Calculated properties

| Compound | Symmetry | Case | Theory | Remark | Result | lab value |
|---|---|---|---|---|---|---|
| Bi<sub>3</sub>S<sub>2</sub>Te<sub>2</sub> | C2/m | - | r²SCAN+rVV10 | - | ΔH<sub>f</sub> -0.20 eV atom⁻¹ | - |
| HfN<sub>5</sub>Y<sub>4</sub>(310) surface | I4/m | - | r2SCAN | - | work function Φ 1.76 eV | - |
| monoclinic indium tantalate | - | - | HSE06 | - | calculated minimum direct band gap 5.53 eV | - |
| rock-salt lead polonide | - | - | r²SCAN+rVV10 | - | crystallographic density D<sub>x</sub> 9.54 g/cm3; decomposition energy (negative if stable) -143 meV atom⁻¹; E<sub>coh</sub> per atom 3.11 eV atom⁻¹ | density = 9.6 g/cm³ (halite) |
| Ca(N3)2 | Fddd | - | r2SCAN | - | shear modulus G 26 GPa; Young's modulus of elasticity 67 GPa | - |
| Ag<sub>3</sub>Pt<sub>13</sub> | P-6m2 | - | r2SCAN | - | net magnetization 0.00 μB per atom | - |
| CdCuO<sub>4</sub>V | Cmcm | - | BSE on r²SCAN | - | O K-edge linear dichroism 3.10 Mb; BSE core-exciton binding energy of the first O K-edge peak 1.7 eV | - |
| MnP-type palladium monosilicide | - | - | r2SCAN | - | net magnetization 0.00 μB per atom | - |
| Ag<sub>2</sub>CaGa | Pnma | - | r2SCAN | - | ΔH<sub>f</sub> -0.33 eV atom⁻¹ | - |
| GaGeO<sub>3</sub> | P-31m | gap: HSE06, wavelength: 220, thickness: 500 | r²SCAN with independent particles and HSE06's gap | - | variation of the optical absorption onset with polarisation 0.84 eV; linear absorption coefficient at a wavelength of 220 nm 17.33 per μm; photovoltaic efficiency limit for an absorber thickness of 500 nm 0.0 %; high-frequency dielectric constant ε<sub>∞</sub> in the independent-particle approximation 3.49; ν<sub>d</sub> 32.5 | - |
| AgCdCuSe<sub>4</sub>Si | I-4 | - | r2SCAN | - | ΔH<sub>f</sub> -0.45 eV atom⁻¹ | - |
| Fe3Al8 | C2/c | (10-1) surface | r2SCAN | - | work function Φ 3.46 eV | - |
| CuInSeS | I212121 | - | Boltzmann equation in the hybrid HSE06 | - | off-diagonal share of the lattice thermal conductivity at 300 K in an HSE06 BTE calculation 1.92 %; ratio of largest to smallest principal lattice thermal conductivity at 300 K from the phonon Boltzmann equation at the HSE06 level 1.06; phonon thermal conductivity κ<sub>ph</sub> in the direction where it is lowest, from the Boltzmann equation with HSE06 at 300 K 5.46 W/m-K; average phonon broadening relative to mode frequency at 300 K from the BTE with the HSE06 hybrid functional 2.91 %; orientation-averaged phonon thermal conductivity at 300 K calculated with the HSE06 hybrid functional 5.59 W/m-K | - |
| lithium chromium pyrophosphate | C2 | - | r²SCAN+U | - | net magnetization 0.00 μB per atom | - |
| BiO<sub>9</sub>Ta<sub>3</sub> | Pnma | - | r²SCAN+rVV10 | - | shear modulus G 104 GPa; Young's modulus of elasticity 259 GPa | - |
| CuSCN | P63mc | - | HSE06 | - | calculated minimum direct band gap 3.53 eV; crystallographic density D<sub>x</sub> 2.81 g/cm3; decomposition energy (negative if stable) 257 meV atom⁻¹ | CuSCN (phase not stated): density = 2843 kg/m³ (298 K); CuSCN (rhombohedral beta-CuSCN, R3m): smallest direct gap = 3.84 eV (film, UV-vis absorption) |
| lithium nickel vanadate(121) surface | Imma | - | r²SCAN+U | - | E<sub>surf</sub> 1.01 J/m2 | - |
| rock-salt titanium nitride(100) surface | - | - | r2SCAN | - | E<sub>surf</sub> 1.52 J/m2 | - |
| Al<sub>2</sub>Pd<sub>5</sub>Y | I4/mmm | - | r2SCAN | - | phonon-limited resistivity at 300 K along the most conductive direction (r2SCAN, with any spin-orbit correction) 7.97 μΩ·cm | - |
| Ag2HgGeTe2Se2 | C2 | - | r2SCAN | - | crystallographic density D<sub>x</sub> 6.36 g/cm3; decomposition energy (negative if stable) 25 meV atom⁻¹; E<sub>coh</sub> per atom 2.64 eV atom⁻¹ | - |
| Cu<sub>2</sub>HgS<sub>3</sub>SeSi | Pmn2<sub>1</sub> | - | r²SCANh | without LO-TO splitting | top zone-centre optical mode 520 cm-1 | - |
| CGaW<sub>2</sub> | P6<sub>3</sub>/mmc | - | r2SCAN | - | crystallographic density D<sub>x</sub> 14.09 g/cm3; decomposition energy (negative if stable) 225 meV atom⁻¹; E<sub>coh</sub> per atom 6.49 eV atom⁻¹; total DOS at the Fermi energy 0.49 per eV per atom | - |
| Sn<sub>4</sub>Th<sub>5</sub> | P6<sub>3</sub>/mcm | - | r²SCAN+rVV10 | - | net magnetization 0.00 μB per atom | - |
| Li2CuIn | F-43m | - | r2SCAN | - | transport spin polarisation P<sub>t</sub> (negative for minority spin) 0.00 %; minimum plasma frequency over all directions 7.73 eV; plasma frequency maximized over polarization directions 7.73 eV; resistivity–mean free path product 9.0 10⁻¹⁶ Ω m²; ρλ along the best axis 9.0 10⁻¹⁶ Ω m²; ρ<sub>0λ</sub> along the worst transport axis 9.0 10⁻¹⁶ Ω m² | - |
| HfZrN2 | R-3m | - | Eliashberg theory (on r²SCAN's linear response, with PBEsol's spin-orbit correction) | - | r2SCAN superconducting coherence length in the clean limit, including any spin-orbit correction 52 nm; r2SCAN λ⟨ω²⟩ with spin-orbit correction where applied 1164 meV²; ω<sub>log</sub> (r2SCAN, with any SOC correction) 25.9 meV | - |
| AlAsSeZn | R3m | - | r²SCAN+rVV10 | - | maximum directional lattice thermal conductivity at 300 K from the Boltzmann transport equation with r2SCAN 20.42 W/m-K; relative increase in κ<sub>ph</sub> at T = 300 K with all elements monoisotopic (r²SCAN including dispersion forces) 4.74 % | - |
| P<sub>4</sub>SiSnZn<sub>2</sub> | I-4 | - | HSE06 | - | ΔH<sub>f</sub> -0.32 eV atom⁻¹ | - |
| ThNi2B2 | I4/mmm | - | r2SCAN | - | ΔH<sub>f</sub> -0.42 eV atom⁻¹ | - |
| CaAg2Ge2 | I4/mmm | - | r2SCAN | - | ΔH<sub>f</sub> -0.33 eV atom⁻¹ | - |
| Ni<sub>2</sub>O<sub>8</sub>P<sub>2</sub>Sr | P-1 | - | r²SCAN+U | - | V/N 11.6 Å3/atom | volume = 11.50 Å³/atom (diffraction) |
| InKO<sub>2</sub> | R-3m | - | r²SCANh | - | net magnetization 0.00 μB per atom | - |
| anorpiment (arsenic trisulfide) | - | - | strained cells' stresses (r²SCAN+rVV10) | - | longitudinal modulus M passed to AMSET 28 GPa | - |